First-principles data

crystal	space group	system	functional	result	expt.
AgGa3As2Se2	P-4m2	-1.2% biaxial strain in the (110) plane	HSE06	calculated smallest valence-to-conduction band gap at the same k-point 0.904 eV; energy relative to the unstrained structure 1.951 meV/atom; mean biaxial stress (tension positive) -1.095 GPa	-
Te2Se	R3m	-3% biaxial strain in the (0001) plane	HSE06+D3(BJ)	calculated smallest valence-to-conduction band gap at the same k-point 1.070 eV	-
SnHgSe2	R3m	-	HSE06	calculated smallest valence-to-conduction band gap at the same k-point 0.698 eV	-
LiAgPb2Br6	R3	-	LDA	calculated smallest valence-to-conduction band gap at the same k-point 2.740 eV	-
SrMgS2O8	R-3	+1.5% biaxial strain in the (0001) plane	HISS	calculated smallest valence-to-conduction band gap at the same k-point 9.365 eV; energy relative to the unstrained structure 2.086 meV/atom; mean biaxial stress (tension positive) 1.858 GPa	-
BeCu2Cl4	I-42m	-	HSE06	calculated smallest valence-to-conduction band gap at the same k-point 4.052 eV	-
MgTa2O6	P42/mnm	+1.6% uniaxial strain along [110]	PBEsol	calculated smallest valence-to-conduction band gap at the same k-point 2.925 eV	MgTa2O6 (P42/mnm): optical gap 4.28 eV (at an unstated temperature, from the absorption edge in transmission, on a single crystal)
2H-zinc sulfide	-	-3% uniaxial strain along [1-100]	r²SCAN	calculated smallest valence-to-conduction band gap at the same k-point 2.701 eV	unstrained ZnS (P63mc): band gap 3.87 eV
coesite (SiO2)	C2/c	-	HSE06	calculated smallest valence-to-conduction band gap at the same k-point 7.835 eV	SiO2 (P42/mnm): optical gap 8.75 eV (single crystal, 290 K, optical absorption threshold)
ordered PbSe0.25Te0.75	Pmmm	-	BLYP	calculated smallest valence-to-conduction band gap at the same k-point 0.474 eV	-
Cd2SnGeP4	I-4	+3.6% biaxial strain in the (100) plane, other dimensions held	DD-RSH-CAM+SOC	calculated smallest valence-to-conduction band gap at the same k-point 0.868 eV	-
CsCaP	P4/nmm	-	HSE06	calculated smallest valence-to-conduction band gap at the same k-point 2.651 eV	-
Ti2Pd2GeSi	R3m	-1.2% biaxial strain in the (0001) plane	HSE06	calculated smallest valence-to-conduction band gap at the same k-point 1.683 eV	-
Cd3In2O6	R3m	-	HSE06	calculated smallest valence-to-conduction band gap at the same k-point 1.401 eV	-
ZnGeO3 (zinc metagermanate)	Amm2	+0.8% uniaxial strain along [010]	HSE06	calculated smallest valence-to-conduction band gap at the same k-point 3.360 eV	-
2H-YCuO2	P63/mmc	-	PBEsol	calculated smallest valence-to-conduction band gap at the same k-point 2.743 eV	-